| crystal | symmetry | case | functional | remark | result | experiment |
|---|---|---|---|---|---|---|
| rhombohedral NaSmSe2 | R-3m, rhombohedral | - | optPBE-vdW | doubtful: it includes the strain energy of another functional's geometry | formation energy from the elements -1.61 eV per atom | - |
| monoclinic PdAu2Sn4 | C2/m, monoclinic | (110) surface plane, 3.9 Å thick film | GGA-PBEsol | doubtful | electronic DOS in a window of about ±0.2 eV centered on the Fermi energy 0.518 states/eV per atom | - |
| tetragonal FePt2Zn | P4/mmm, tetragonal | - | HSE | - | total magnetic moment per atom 0.95 μB/atom | - |
| tetragonal Ru2IrSi3 | P4/mmm, tetragonal | (110) surface plane, 8.3 Å thick film | r²SCAN | - | E_surf 0.98 J/m² | - |
| monoclinic Bi2Sb3GaTe9 | Cm, monoclinic | two-dimensional (2D) nanosheet, 1 layer thick | N12 | doubtful: it includes the strain energy of another functional's geometry | formation energy from the elements -0.15 eV per atom | - |
| tetragonal YNb2Ru3 | P4/mmm, tetragonal | - | r²SCAN | - | electronic DOS in a window of about ±0.2 eV centered on the Fermi energy 0.780 states/eV per atom | - |
| cubic FeRhPdZn | F-43m, cubic | - | OFR2 | - | total magnetic moment per atom 1.00 μB/atom | - |
| orthorhombic Ca5Ge3O | Fmmm, orthorhombic | Si_Ge (8-fold site), site fraction 1/12 | GGA-PBEsol | - | electronic DOS in a window of about ±0.4 eV centered on the Fermi energy 0.549 states/eV per atom | - |
| monoclinic Ti3Co2Pd2As4 | Pm, monoclinic | Pt_Pd (10-fold site), site fraction 1/6 | r2SCAN+SOC | doubtful: it includes the strain energy of another functional's geometry | substitution energy 0.08 eV | - |
| orthorhombic Y6RhZn5 | Cmmm, orthorhombic | - | MACE-MPA-0 (machine-learned potential) | - | volume 22.3 Å^3/atom | - |
| ScV4Al8 | I4/mmm | Zn substituting for Al (10-fold site), 1 in 16 | r²SCAN | - | substitution energy 0.67 eV | - |
| trigonal Cs3Bi2Cl9 | P321, trigonal | (10-11) surface plane, 10.8 Å thick film | HSE | - | theoretical direct band gap 4.070 eV | bulk Cs3Bi2Cl9 (Pnma): smallest direct gap 4.42 eV (295 K, continuum onset) |
| monoclinic Ba2Y2O5 | C2/m, monoclinic | - | GGA-PBEsol | - | volume 17.1 Å^3/atom | - |
| YTi2Ir2 | I4/mmm | - | r2SCAN+SOC | - | volume 19.2 Å^3/atom | - |
| tetragonal Mn7FeAl8 | I4/mmm, tetragonal | near pair | r²SCAN | doubtful: the cells may differ in a second way, such as a distortion that only some of them made, so their differences needn't come from the stated change | binding energy Eb of the defect pair (negative for attraction) -0.582 eV | - |
| trigonal RbLiPbCl6 | P312, trigonal | Kr_i^0, 27-atom simulation cell, with respect to the elemental phases | r²SCAN | - | E_form 0.53 eV | - |
| rhombohedral CsPbAs | R3m, rhombohedral | (010) surface plane, 6.5 Å thick film | LDA | - | electron affinity (EA) 2.62 eV | - |
| tetragonal CrAg8 | I4/mmm, tetragonal | (001) surface plane, 4.1 Å thick film | GGA-PBEsol | - | total magnetic moment per atom 0.52 μB/atom | - |
| rhombohedral Pb2SeTe | R3m, rhombohedral | - | LDA | - | theoretical E_gap 0.34 eV | PbSe0.5Te0.5 (alloy, Fm-3m): band gap 0.3 eV (300 K, optical gap) |
| Ag | - | (311) surface plane, 4.9 Å thick film | r²SCAN | - | E_surf 1.05 J/m² | Ag (Fm-3m): mean surface energy 1.14 J/m² (crystal-vapour) |
| InAlGaP2As | C2 | - | GGA-PBEsol | - | formation energy from the elements -0.35 eV per atom | - |
| LaCuO3 | R-3c | Y substituting for La, 1 in 8 | r²SCAN | - | a-axis length 5.482 angstrom; cell length c 13.10 angstrom; average distance from the dopant site to its 9 nearest neighbors 2.551 angstrom; relative variation of the volume per atom -0.701 % | - |
| monoclinic Ta7NbN6 | C2/m, monoclinic | - | GGA-PBEsol | - | longitudinal sound speed in the polycrystalline material 6.112 km/s; shear sound speed (polycrystalline) 3.356 km/s; elastic-constant Debye temperature TD 492.1 K | - |
| tetragonal Ti4Ru5Ga | P4/mmm, tetragonal | (110) surface plane, 6.5 Å thick film | GGA-PBEsol | - | electronic DOS in a window of about ±0.2 eV centered on the Fermi energy 0.866 states/eV per atom | - |
| hexagonal TaCu2 | P6/mmm, hexagonal | (11-20) surface plane, 10.5 Å thick film | r2SCAN+SOC | - | work function Φ 5.04 eV | - |
| tetragonal Mo6PtNi | P4/mmm, tetragonal | Mo_Pt^0, 32-atom simulation cell, with respect to the elemental phases | AM05 | doubtful: it includes the strain energy of another functional's geometry | E_form 2.29 eV | - |
| 4Hb-TaS2 | P63/mmc | - | LDA | - | electronic DOS in a window of about ±0.4 eV centered on the Fermi energy 0.529 states/eV per atom | - |
| ZrTiSn | - | film with its surfaces parallel to the (001) planes, around 8 Å in thickness, indices relative to the ordered structure's axes, outermost Sn exchanged for Si | GGA-PBEsol | - | ⟨dNN⟩ 2.747 angstrom; thickness between the outermost atoms 4.610 angstrom; distance from a substituted site to the nearest host atom in the film 2.704 angstrom | - |
| trigonal NbMoCo8Al2 | P3m1, trigonal | - | v2-sregTM | - | electronic DOS in a window of about ±0.4 eV centered on the Fermi energy 1.155 states/eV per atom; spin polarization around the Fermi energy -35.06 %; largest local spin magnetic moment μ_spin 1.611 Bohr magnetons | - |
| tetragonal Ga6PAs5 | P-4m2, tetragonal | V_Ga^0 (site 2 of 3), cell size N_atoms = 24 | HSE | - | theoretical largest gap near EF 1.173 eV; theoretical highest occupied to lowest unoccupied eigenvalue gap 0.000 eV | - |
| β-USi2 | P6/mmm | (11-20) surface, 4.0 Å film | GGA-PBEsol | - | ⟨dNN⟩ 2.546 angstrom; vertical distance between the film's topmost and bottommost nuclei 2.162 angstrom; shortest interatomic distance 2.362 angstrom | - |
| orthorhombic Ga6Al2As7Sb | Pmm2, orthorhombic | - | r2SCAN+rVV10+SOC | - | theoretical largest gap near EF 0.866 eV; theoretical highest occupied to lowest unoccupied eigenvalue gap 0.866 eV | - |